| Crystal | Symmetry | Case | experiment | Method | Remark | Result |
|---|---|---|---|---|---|---|
| cubic perovskite YAlO3 | - | - | YAlO3 (P63/mmc): volume 12.34 Å³/atom (diffraction) | r2SCAN meta-GGA | - | average volume per atom 10 Å³/atom |
| K5CuSb2 | R-3m | -1.2% biaxial strain in the (0001) plane | - | GGA-PBEsol | - | electron effective mass m* 0.19 mₑ |
| ZrS2 | - | sheet | - | HSE06 hybrid DFT | - | calculated direct gap E_g,dir 2.598 eV |
| W5Nb | Cmmm | - | - | PET-OMat-S (machine-learned potential) | - | bulk elastic modulus 272 GPa |
| orthorhombic Sc2NbVAl4Sb4 | C222, #21 | -0.8% equibiaxial strain in (010) | - | GGA-PBEsol | - | average volume per atom 19 Å³/atom |
| monoclinic Cu4In3GaO8 | P2/m, #10 | +1% uniaxial deformation along [100] | - | HSE06 hybrid DFT | - | calculated direct gap E_g,dir 1.903 eV |
| rhombohedral Ti3V2N5 | R-3m, #166 | - | - | GGA-PBEsol | doubtful | D(E) averaged from about 0.2 eV below to about 0.2 eV above E_F 0.499 states/eV per atom |
| CsTiCl3 | P63/mmc | -1% biaxial strain in the (0001) plane | - | PET-OMat-S (machine-learned potential) | - | strain energy 0.408 meV per atom; avg. in-plane stress (+ = tension) -0.228 GPa |